Simulation summary

Formula, Space group, Case, experiment, Method, Remark, Result
Mo2Al, No. 140, -, -, PET-MAD-S 1.6 (machine-learned potential), without LO-TO splitting, maximum zone-center phonon frequency (no LO-TO splitting) 533 cm^-1
TaW5, No. 65, at 1.5 GPa, -, DFT-r2SCAN, -, V/N 16.1 Å³/atom
Y3Zn2Ga, No. 164, -, -, DFT-r2SCAN, -, mean density of states in a window of roughly ±0.2 eV centred on EF 0.731 states/eV per atom; direction-averaged ωp 3.622 eV; unscreened plasma energy in the basal plane 3.715 eV; intraband plasma frequency ωp (E ∥ c) 3.427 eV; orientationally averaged ρλ figure of merit 15.78 10⁻¹⁶ Ω m²; resistivity–mean free path product in the basal plane 15.27 10⁻¹⁶ Ω m²
Li2O, No. 136, -1.5% uniaxial strain along [100], unstrained Li2O (Fm-3m): volume 8.22 Å³/atom (diffraction), PBEsol+D3(BJ), -, V/N 9.0 Å³/atom